{"compound": "Mo2CuNi", "space_group": "Pmm2, #25", "method": "r²SCAN", "V/N [Å³/atom]": 13.2}
{"compound": "TaAgNiCu", "space_group": "I-4m2", "method": "optB88-vdW", "V/N [Å³/atom]": 14.5}
{"compound": "TiNi2", "space_group": "Cmcm", "method": "GGA-PBEsol", "V/N [Å³/atom]": 11.9}
{"compound": "YOCl", "space_group": "R-3m", "method": "r²SCAN+D3(BJ)", "V/N [Å³/atom]": 19.2, "experimental value": "YOCl (P4/nmm): volume = 16.75 Å³/atom (diffraction)"}
{"compound": "Mg6Ga2N", "space_group": "Fm-3m", "method": "LDA", "V/N [Å³/atom]": 17.2}
{"compound": "CuAgHgSnSe4", "space_group": "I-4, #82", "method": "GGA-PBEsol", "V/N [Å³/atom]": 25.7}
{"compound": "K2AsOF5", "space_group": "I4mm, #107", "method": "LDA", "V/N [Å³/atom]": 14.1}
{"compound": "Rb4H2O2BrCl", "space_group": "Pm, #6", "method": "LDA", "V/N [Å³/atom]": 22.6}